Computed values

Calculations on Al substituting for Sn (site 2 of 2) in Ag2Sn3Se8 in C2/m (1 in 6) with DFT (LDA) (remark: doubtful: it includes the strain energy of another functional's geometry) yield a substitutional energy of -0.81 eV. Calculations on a neutral vacancy on the N sublattice (next to 1 Al, 2 Ga and 1 In) in InGa3Al2N6 in P2 (24-atom cell) with PBEsol+D3(BJ) (remark: doubtful: the moment doesn't fit the electron count, so bands are partly filled on this k-mesh) yield a total spin moment per cell of 0.778 Bohr magnetons and a largest atomic spin magnetic moment of 0.086 Bohr magnetons. With DFT (r2SCAN), we obtain for HfTi2SiC4 in P3m1 an atomic volume of 13.0 Å³ per atom. With DFT-PBEsol, we obtain for NaLa2TlSeS3 in Pm a density of 5.124 g/cm^3, a ⟨dNN⟩ of 2.926 angstrom, a unit cell dimension a of 7.357 angstrom, a lattice constant b of 4.257 angstrom, a c-axis lattice parameter of 7.418 angstrom and a ∠(a, c) of the conventional cell of 108.4 degrees. Calculations on Pt5PdZn2 in Pbam with DFT (LDA) yield an electronic density of states near the Fermi level (within about 0.4 eV) of 0.809 states/eV per atom. Calculations on the (110) surface of TiTa2Nb2 in C2/m (13.0 Å film) with HISS yield a vacuum work function of 3.96 eV. Calculations on Au substituting for Mg in SrMg2H6 in P4/mmm (1 in 8) with DFT (LDA) (remark: doubtful: it includes the strain energy of another functional's geometry) yield a substitutional energy of 2.46 eV. With PBEsol0, we obtain for Ca3SiO in Imma a calculated largest Eg near the Fermi energy of 1.039 eV and a calculated occupied-unoccupied gap of 1.039 eV. When it is measured, the band gap is 0.87 eV (powder, diffuse reflectance).